Computed values

According to r2SCAN+D3(BJ)-ATM, GaN$_{2}$Sc in P2/m (remark: doubtful: it includes the strain energy of another functional's geometry) has a formation energy of -1.20 eV/atom.
According to MACE-MPA-0+D3(BJ) (machine-learned potential), α-Bi$_{2}$O$_{5}$Se in Aem2 (uniaxial strain ε = +1.6% along [001]) has a volume of 16.2 Å³/atom. When unstrained Bi2O5Se (Aem2) is measured, the volume is 15.91 Å³/atom (293 K, diffraction).